When LiInS2 in Pna21, no. 33 is calculated with r2SCAN+D4, the cell volume per atom is 23 Å3/atom. Measurements on it find a volume of 22.43 Å³/atom (diffraction).
When zircon ErVO4 is calculated with HSE06+D3, the cell volume per atom is 13 Å3/atom. When ErVO4 (I41/amd) is measured, the volume is 13.17 Å³/atom (diffraction).
We ran vdW-DF2 on YAuGe in P63mc, no. 186 and found that its cell volume per atom is 23 Å3/atom. Experiment gives YAuGe (P63mc) a volume of 20.52 Å³/atom (diffraction).
We ran DFT-LDA on NaBa2Cu3S5 in C2/m, no. 12 and found that its cell volume per atom is 20 Å3/atom. Measurements on NaBa2Cu3S5 (C2/m) find a volume of 21.35 Å³/atom (293 K, diffraction).
We ran DFT (PBE) on CaZn2 in Imma, no. 74 and found that its cell volume per atom is 21 Å3/atom.
When rutile-type CrO2 is calculated with vdW-DF2, the cell volume per atom is 10 Å3/atom. In experiments on it, the volume is 9.50 Å³/atom (diffraction).
We ran AM05 on Cs2CuCl4 in Pnma and found that its cell volume per atom is 34 Å3/atom. Measurements on Cs2CuCl4 (Pnma) find a volume of 32.86 Å³/atom (diffraction).
When Tl3VS4 in I-43m, no. 217 is calculated with r2SCANh, the cell volume per atom is 27 Å3/atom. Experiment gives Tl3VS4 (I-43m) a volume of 26.41 Å³/atom (diffraction).
When Cs2ZnSn3Se8 in P212121, no. 19 is calculated with AM05 (remark: it relaxed far from the starting structure), the cell volume per atom is 36 Å3/atom. As measured, Cs2ZnSn3Se8 (P212121) has a volume of 32.44 Å³/atom (293 K, diffraction).
When α-TeO2 in P41212, no. 92 is calculated with BLYP, the cell volume per atom is 17 Å3/atom. Measurements on TeO2 (P41212) find a volume of 14.70 Å³/atom (diffraction).
We ran PBE+D3 on orthorhombic bixbyite Mn2O3 (remark: D3 may have made this false) and found that its cell volume per atom is 10 Å3/atom. In experiments on it, the volume is 10.44 Å³/atom (diffraction).
When Tl4Ta2S11 in P-1, no. 2 is calculated with r2SCAN0, the cell volume per atom is 27 Å3/atom. As measured, it has a volume of 25.74 Å³/atom (diffraction).